Zr3CN2 (P-3m1) | WC | density of states within about 0.4 eV of the Fermi level: 0.299 states/eV per atom
W6ZnSiSe6 (P-6) | PBE | lattice constant a: 8.297 Å | lattice constant c: 4.601 Å | density: 10.11 g/cm³ | mean distance to the nearest neighbour: 2.677 Å | shortest distance from Zn to its first shell of neighbours: 3.043 Å | longest distance from Zn to its first shell of neighbours: 3.446 Å
HAlO2 (Pmn21, No. 31) | WC (remark: without LO-TO splitting) | highest zone-center phonon: 1692 cm-1 [expt.: HAlO2 (boehmite, orthorhombic, Cmc21): highest zone-centre phonon = 3290 cm⁻¹ (powder, 300 K, FTIR)]
zincblende SnGe | PBE (remark: doubtful) | density of states within about 0.2 eV of the Fermi level: 0.058 states/eV per atom
AlB2-type TaB2 | PBEsol | density of states within about 0.2 eV of the Fermi level: 0.336 states/eV per atom | mean Fermi velocity: 8.793 10⁵ m/s
InSbSeTe2 (R3m), on the lattice of BiSbSeTe2 | PBE+D3(BJ) | mean distance to the nearest neighbour: 2.953 Å | mean distance from the In site to its 6 nearest neighbours: 2.943 Å
ZrMoCN (P3m1, No. 156), -1.5% uniaxial strain along [0001] | PBEsol | density of states within about 0.2 eV of the Fermi level: 0.706 states/eV per atom | mean Fermi velocity: 3.151 10⁵ m/s | energy relative to the unstrained cell: 2.434 meV/atom | uniaxial stress, positive in tension: -4.459 GPa
Al4N3P (Pm, No. 6) | PBE | formation energy: -1.0 eV/atom
SbIn2Bi3 (P-6m2, No. 187), +1.5% biaxial strain in the (10-10) plane | PBE (remark: doubtful) | energy relative to the unstrained cell: 1.287 meV/atom
Zr2CSn MAX phase, -1.5% biaxial strain in the (0001) plane | r2SCAN | lattice constant a: 3.329 Å | lattice constant c: 14.81 Å | density: 7.320 g/cm³ | mean distance to the nearest neighbour: 2.502 Å | shortest distance from Zr to its first shell of neighbours: 2.302 Å | longest distance from Zr to its first shell of neighbours: 2.302 Å [expt.: unstrained Zr2CSn (211 MAX phase, P63/mmc): density = 7.16 g/cm³ (theoretical density from lattice parameters); unstrained Zr2CSn (P63/mmc): a = 3.36, c = 14.6 Å]
PbCdS2 (Cm) | AM05 (remark: doubtful: it includes the strain energy of another functional's geometry) | formation energy: -0.4 eV/atom
W2MnB2 (P4/mbm, No. 127) | PBEsol | volume: 10 Å³/atom [expt.: volume = 10.58 Å³/atom (diffraction)]
ScGe2SbSe5 (P3m1), -1.5% biaxial strain in the (0001) plane | rev-vdW-DF2 | calculated smallest direct gap: 0.695 eV
Al2SbCl (P-6m2, No. 187) | LDA | volume: 23 Å³/atom
Ag3CdNiSe4 (P-43m, No. 215), spins alternating (110) planes | PBE | density: 5.915 g/cm³ | mean distance to the nearest neighbour: 2.566 Å
MnAl2B6 (R-3m) | r2SCAN (remark: doubtful) | volume: 8 Å³/atom
Mo2GaC (P63/mmc, No. 194), on the lattice of Nb2GaC | PBE | mean distance to the nearest neighbour: 2.333 Å | mean distance from the Mo site to its 3 nearest neighbours: 2.147 Å
Mo2Se3Te (P3m1) | MACE-MPA-0+D3(BJ) (machine-learned potential) | lowest optical phonon at the zone centre (negative if imaginary): 20.91 cm⁻¹
Au3Mg (Pm-3m) | PET-OMAD-S (machine-learned potential) | formation energy: -0.4 eV/atom
LaLuO3 (P-3m1, No. 164) | PBEsol | elastic constant C13: 96.39 GPa | elastic constant C33: 160.1 GPa | elastic constant C44: 73.47 GPa | Poisson's ratio (Hill average): 0.391 | longitudinal speed of sound in a polycrystal: 4.658 km/s | transverse speed of sound in a polycrystal: 1.973 km/s
CsKTeCl6 (F-43m, No. 216), +2% uniaxial strain along [110], other dimensions held | HSE06@PBE | calculated smallest direct gap: 3.675 eV
WMoS2Se2 (Pm), -4.5% biaxial strain in the (001) plane, other dimensions held | SevenNet-l3i5+D3(BJ) (machine-learned potential) (remark: without LO-TO splitting) | highest zone-center phonon: 416 cm-1
Ba2ZrTiO6 (P4mm, No. 99), -2% biaxial strain in the (110) plane | PBEsol | volume: 13 Å³/atom
SnBiSbTe4, ultrathin sheet, -3% biaxial strain in its plane | PBE0@PBE | electron affinity: 3.6 eV